Q: What does PBEsol give for Cd2Mg2TeS3 [Pm, no. 6] (remark: doubtful: it relaxed to a cell whose proportions differ from the given one's by over 8%)?
A: The average high-frequency dielectric constant is 5.709 and the static refractive index n(0) averaged over directions is 2.389.

Task: estimate the HSE06 result for V2HfBaO8 [P-3m1, no. 164] ((10-10) biaxial strain, ε = -1%).
Answer: calculated bandgap 4.58 eV

Task: estimate the GFN1-xTB (tight binding) result for 15R-SiC [R3m, no. 160] (under 20 GPa pressure).
Answer: atomic volume 10.4 Å^3/atom
As measured, SiC (P3m1) at ambient pressure has a volume of 10.35 Å³/atom (diffraction).

Q: What does PBEsol give for V3W5 [P4/mmm]?
A: The atomic volume is 14.6 Å^3/atom.